formula & symmetry & case & theory & remark & result & measured \\
\hline
La2Al4O9 & Pbam & - & an estimate of Ce³⁺'s light (r2SCAN+U ΔSCF and a learned potential's force constants, scaled to measurement) & in a strongly distorted host & estimated photon energy of 5d → 4f emission from trivalent cerium 2.85 eV & - \\
Pb5S2Br6 & C2/m & - & r2SCAN+rVV10 & - & net spin moment 0.00 μB/atom & - \\
triclinic VSn3Ti16O40 & P1 & - & DFT-r2SCAN & - & compression modulus 191 GPa & - \\
8H-SiC & P63mc & - & DFT-HSE06 & - & computed bandgap energy 2.66 eV & band gap = 2.86 eV (8H, indirect, exciton gap) \\
triclinic Zn8Cd7CaTe12Se4 & P1 & spin-unpolarized & HSEsol & - & average volume per atom 29.7 Å^3/atom & - \\
tetragonal CdHg3S4 & I-42m & (001) surface & r2SCAN+rVV10 & - & surface energy per unit area 0.32 J/m^2 & - \\
orthorhombic Zr2SrN3 & Pnma & - & DFT-r2SCAN & - & net spin moment 0.00 μB/atom & - \\
CuZn2AlTe4 & I-42m & - & HSE06+D3 & - & computed bandgap energy 2.41 eV & - \\
tetragonal GaZnPt & P42/mmc & - & DFT-r2SCAN & - & net spin moment 0.00 μB/atom & - \\
LaGa2Al2 & I4/mmm & (103) surface & DFT-r2SCAN & - & workfunction 3.90 eV & - \\
tetragonal Mo3Ti4PdCu24Se32 & I-42m & - & DFT-r2SCAN & - & G 21 GPa; Young's modulus 53 GPa & - \\
trigonal Pt8Sr8Te7SeO48 & P312 & - & r2SCANh & - & computed bandgap energy 3.66 eV & - \\
orthorhombic Ti15ThSr8Ba8O48 & Imm2 & - & r2SCANh & - & computed bandgap energy 3.13 eV & - \\
monoclinic BeZnGe2N4 & Pc & - & r2SCAN+U, scaled to measurement & - & r²SCAN+U emission energy E_em of Mn²⁺ 2.03 eV & - \\
tetragonal Al2Fe4C & I41/amd & - & DFT-r2SCAN & - & G 86 GPa; Young's modulus 217 GPa & - \\
tetragonal Ga2Sc4O & I4/mmm & - & a search for surface states (r2SCAN, from the crystal's gap and with no slab) & with no slab calculated & surface band gap (semilocal DFT) 0.00 eV & - \\
orthorhombic InAsTe3 & Cmc21 & (010) surface & HSE06, as a correction to r2SCAN+rVV10 & - & ionization energy I from DFT-HSE06 5.29 eV; EA (HSE06) 4.65 eV & - \\
orthorhombic CuGeAsTe & Pmn21 & (100) surface & RPBE & on (100), C next to Ge, O to As & RPBE activation energy for CO2 dissociation from the gas phase 2.02 eV; transition-state energy E_TS for dissociative adsorption of CO2 with the RPBE functional 2.02 eV; DFT-RPBE energy of side-by-side CO2 dissociation products 2.01 eV & - \\
Y2Ru2O7 & Fd-3m & - & r2SCAN+U & - & E_f -2.46 eV atom⁻¹ & - \\
BaZrO3 & I4/mcm & - & DFT-HSE06 & - & computed smallest valence-to-conduction band separation at the same k-point 4.70 eV & BaZrO3 (cubic perovskite, Pm-3m): smallest direct gap = 4.89 eV (UV-visible transmittance) \\
CrB-type YGe & - & (111) surface & DFT-r2SCAN & - & workfunction 3.74 eV & - \\
monoclinic LaTlP2S6 & P21/c & - & DFT-r2SCAN & - & volumetric mass density 3.99 g cm⁻³; ΔE vs. competing phases -24 meV/atom; E_coh 4.06 eV atom⁻¹ & - \\
monoclinic MgSr3Si2O8 & C2/c & - & DFT-HSE06 & - & computed smallest valence-to-conduction band separation at the same k-point 6.64 eV & MgSr3Si2O8 (monoclinic P21/a, P21/c): band gap = 5.96 eV (powder, diffuse reflectance spectroscopy) \\
Zr3Al & Pm-3m & (111) surface, slab: large & the study of adsorption in BEEF-vdW (on RPBE's structures) & - & standard deviation of the hydrogen adsorption energy over the BEEF-vdW ensemble 0.08 eV & - \\